First-principles data

Crystal, Space group, System, Functional, Remark, Result, lab value
Al3GaB2P6, No. 5, "neutral Cu interstitial, 36-atom simulation cell", PBEsol, -, calculated widest gap near the Fermi level 0.512 eV; calculated gap between filled and empty levels 0.000 eV, -
barium scandium oxide (Ba2Sc2O5), No. 8, "N atom occupying an O lattice site (4-fold site), on 1 of 20 sublattice sites", evGW@r2SCAN, -, calculated widest gap near the Fermi level 2.906 eV; calculated gap between filled and empty levels 2.906 eV, -
magnesium boride (MgB7), No. 12, "Cd atom occupying a B lattice site (site 2 of 5), on 1 of 56 sublattice sites", HSE06, -, calculated widest gap near the Fermi level 0.267 eV; calculated gap between filled and empty levels 0.000 eV, "undoped MgB7 (Imma): band gap = 1.9 eV (single crystal, UV-vis spectroscopy)"
zircon-type VLaO4, -, "Au atom occupying a vanadium lattice site, on 1 of 6 sublattice sites", PBEsol, doubtful, calculated widest gap near the Fermi level 1.301 eV, "undoped VLaO4 (monoclinic monazite, P21/c): band gap = 3.5 eV (powder)"
Zn3SSe2, No. 8, "neutral Se monovacancy (site 4 of 4), 36-atom simulation cell", N12, -, calculated widest gap near the Fermi level 1.854 eV; calculated gap between filled and empty levels 1.854 eV, -
wurtzite-stannite HgCu2GeS4, No. 31, -, EV93, -, calculated widest gap near the Fermi level 0.454 eV; calculated gap between filled and empty levels 0.454 eV, band gap = 1.6 eV (high-temperature orthorhombic)
alpha-cristobalite SiO2, P41212, "Nb substituting for Si, 6.25% Nb", HSE06, "doubtful: the cells may differ in a second way, such as a distortion that only some of them made, so their differences needn't come from the stated change", calculated widest gap near the Fermi level 4.165 eV; calculated gap between filled and empty levels 2.467 eV, "undoped SiO2 (α-quartz, P3121): band gap = 8.9 eV"
Al7P3AsSb3, No. 160, -, HSE06, -, calculated widest gap near the Fermi level 0.829 eV; calculated gap between filled and empty levels 0.829 eV, -